Computed values

| formula | space group | case | theory | remark | maximum zone-center phonon frequency (no LO-TO splitting) [cm⁻¹] | experiment |
|---|---|---|---|---|---|---|
| trigonal Se | - | +1.6% (0001) biaxial strain | PET-MAD-S 1.6+D3(BJ) (machine-learned potential) | doubtful: it relaxed to a cell whose proportions differ from the given one's by over 8%; without LO-TO splitting | 224 | unstrained Se (trigonal, P3121): highest zone-centre phonon 237 cm⁻¹ (A1 mode, Raman scattering) |
| ordered NaTa0.5Nb0.5O3 | Fm-3m, #225 | - | DFT (PBE) | without LO-TO splitting | 928 | - |
| InZrCN | P4/mmm, #123 | - | SevenNet-0 (machine-learned potential) | without LO-TO splitting | 512 | - |
| PbZnTe2 | - | sheet | AM05 | without LO-TO splitting | 205 | - |
| SnSi5 | I-4m2, #119 | - | PET-OMat-S (machine-learned potential) | without LO-TO splitting | 470 | - |
| SnHfO4 | Cmmm, #65 | - | rev-vdW-DF2 | without LO-TO splitting | 730 | - |
| ordered Mg0.75Zn0.25O | Pm-3m, #221 | (001) biaxial strain, ε∥ = +2%, ε⊥ = 0 | PET-OMat-S (machine-learned potential) | without LO-TO splitting | 498 | - |
| ordered SnS0.5Se0.5 | P3m1, #156 | - | DFT (PBEsol) | without LO-TO splitting | 221 | - |
| YScGaN3 | P3m1, #156 | at the lattice parameters of YScInN3 | DFT (PBEsol) | without LO-TO splitting | 552 | - |
| NaLaSn2O6 | P4/mmm | - | SevenNet-0 (machine-learned potential) | without LO-TO splitting | 749 | - |
| ZrO2 | P42/nmc, #137 | - | DFT (PBEsol) | without LO-TO splitting | 642 | highest zone-centre phonon 648 cm⁻¹ (tetragonal, powder, Raman spectroscopy) |
| antifluorite Mg2Sn | Fm-3m, #225 | 2 GPa | MACE-MPA-0 (machine-learned potential) | without LO-TO splitting | 214 | Mg2Sn (antifluorite, Fm-3m) at ambient pressure: highest zone-centre phonon 221 cm⁻¹ (ceramic, 300 K, Raman spectroscopy) |
| Cd3Al | P4/mmm, #123 | - | DFT-LDA | without LO-TO splitting | 203 | - |
| InGaAlSb3 | P3m1 | - | PET-OMat-S (machine-learned potential) | without LO-TO splitting | 303 | - |
| PbSrTi2O6 | P4mm | - | SevenNet-0 (machine-learned potential) | without LO-TO splitting | 770 | - |
| Pd2InBi | Pmn21, #31 | - | PET-OMAD-S (machine-learned potential) | without LO-TO splitting | 178 | - |
| In | I41/amd, #141 | - | PET-OMat-S (machine-learned potential) | without LO-TO splitting | 105 | - |
| ordered InAs0.25Sb0.75 | P-4m2, #115 | 1 GPa | PET-OMAD-S (machine-learned potential) | without LO-TO splitting | 200 | - |
| AlN | - | +0.5% strain applied along the [1-100] axis | DFT (PBEsol) | without LO-TO splitting | 714 | AlN (F-43m): highest zone-centre phonon 646 cm⁻¹ (film, infrared spectroscopic ellipsometry) |
| ZrSiC2 | P63mc, #186 | - | PET-OMat-S (machine-learned potential) | without LO-TO splitting | 775 | - |
| ordered Si0.5Ge0.5 | P-6m2, #187 | -0.8% strain applied along the [11-20] axis | Tersoff (force field) | without LO-TO splitting | 513 | Si0.5Ge0.5 (diamond-type random alloy, Fd-3m): highest zone-centre phonon 490 cm⁻¹ (film, 300 K, Raman scattering) |
| LaSi2TaO8 | I-4m2, #119 | - | MACE-MPA-0 (machine-learned potential) | without LO-TO splitting | 1001 | - |
| K3NaCuCl6 | R-3m, #166 | - | PET-OMat-S (machine-learned potential) | without LO-TO splitting | 204 | - |
| Cu2O | Pn-3m, #224 | -3% strain applied along the [111] axis | PET-OMat-S (machine-learned potential) | without LO-TO splitting | 623 | unstrained Cu2O (Pn-3m): highest zone-centre phonon 79 meV (Γ4- (Γ15-) mode) |